DFT results

When AsSc (#225) (on the lattice of ScP) is calculated with PBEsol, the calculated band gap is 0.00 eV. As measured, unstrained AsSc (Fm-3m) has a band gap of 0 eV (metallic, no gap).
When CoSi (#59) is calculated with PBEsol, the energy of formation is -0.53 eV per atom. As measured, CoSi (P213) has a formation enthalpy of -100.4 kJ/mol, or -0.5203 eV/atom (298 K).
When AlGa2InO6 (#146) (at 4 GPa) is calculated with PBE0@PBE, the calculated band gap is 5.22 eV.
We ran PBE on Ga2GdInO6 (#8) and found that its volume is 13.0 Å³ per atom.
We ran WC on OTi (#194) and found that its calculated band gap is 0.00 eV.
When LaO3Y (#156) is calculated with PBEsol, the calculated band gap is 3.96 eV.
When a two-dimensional crystal of ordered Sn0.75Ge0.25S2 (+3% uniaxial strain along a shortest lattice vector) is calculated with PBEsol, the mean electron mass is 0.41 electron masses.
We ran PBE on BaIr6Si4Zr (#191) and found that its density of states within about 0.4 eV of the Fermi level is 0.401 states/eV per atom.
When W3MoSi8 (C2/m) (at 4 GPa) is calculated with optB88-vdW, the volume is 13.5 Å³ per atom.
When ZnSnSb2 (I-42d) is calculated with SevenNet-0 (machine-learned potential), the volume is 32.6 Å³ per atom.
We ran PBEsol on Ge2Sb2Te5 (#2) (P-1 order with 61% unlike pairs) and found that its energy of formation is -0.06 eV per atom. In the lab, Ge2Sb2Te5 (layered tetradymite-like, P-3m1) shows a formation enthalpy of -96.16 kJ/mol (298 K, silver-saturated, extrapolated from 455-505 K, EMF of galvanic cells).
We ran PBE on MgLi (R-3m) and found that its energy of formation is -0.04 eV per atom.
When PX-phase O3PbTi (+2% uniaxial strain along [110], other dimensions held) is calculated with PBE, the calculated band gap is 2.40 eV.
We ran PBE on CGeHfSn (#156) and found that its energy of formation is 0.43 eV per atom.
When SnTe4Zn3 (#123) is calculated with r²SCAN, the density is 6.658 g/cm³, the mean distance to the nearest neighbour is 2.838 Å, the lattice constant a is 4.208 Å, the lattice constant c is 11.62 Å and the mean distance from the Zn site to its 6 nearest neighbours is 2.939 Å.
When Fe2LaP2 (#139) (+1.6% biaxial strain in the (001) plane, other dimensions held) is calculated with PBE, the mean distance to the nearest neighbour is 2.417 Å, the shortest distance from La to its first shell of neighbours is 3.198 Å and the longest distance from La to its first shell of neighbours is 3.348 Å.
We ran LDA+U on a two-dimensional crystal of Cl3Cr and found that its ionization potential is 7.59 eV.
We ran PBEsol on Bi-V and found that its volume is 29.9 Å³ per atom. Experiment gives Bi (R-3m) a volume of 35.38 Å³/atom (diffraction).
We ran LDA on CuMgO2 (#187) (+2% biaxial strain in the (0001) plane) and found that its density of states within about 0.2 eV of the Fermi level is 0.451 states/eV per atom, its mean Fermi velocity is 2.721 10⁵ m/s and its mean in-plane stress, positive in tension is 4.622 GPa.
We ran r²SCAN on I3PbTl (#63) and found that its density is 6.228 g/cm³, its mean distance to the nearest neighbour is 3.284 Å, its lattice constant a is 4.661 Å, its lattice constant b is 15.23 Å, its lattice constant c is 11.90 Å and its mean distance from the Pb site to its 6 nearest neighbours is 3.240 Å. In the lab, I3PbTl (Cmcm) shows a density of 6.6 g/cm³ (measured density) and a = 4.625, b = 14.885, c = 11.857 Å (diffraction, on the paper's own axes).
When Sc4In3YN8 (Pm) (+1.6% biaxial strain in the (001) plane) is calculated with PET-MAD-S 1.6 (machine-learned potential), the energy relative to the unstrained cell is 8.024 meV/atom and the mean in-plane stress, positive in tension is 6.421 GPa.
When ordered Zr0.25Ti0.75O2 (#115) (-3.6% biaxial strain in the (110) plane, other dimensions held) is calculated with r²SCAN, the mean electron mass is 0.65 electron masses.
When wurtzite AlP (P63mc) is calculated with HSE06, the calculated smallest direct gap is 3.278 eV. In the lab, AlP (F-43m) shows a smallest direct gap of 3.62 eV (experimental value from Madelung's handbook).
We ran PBE0 on GaSb-I (+3% uniaxial strain along [111], other dimensions held) and found that its calculated band gap is 0.00 eV. As measured, unstrained GaSb (zinc blende, F-43m) has a band gap of 0.73 eV (300 K, direct).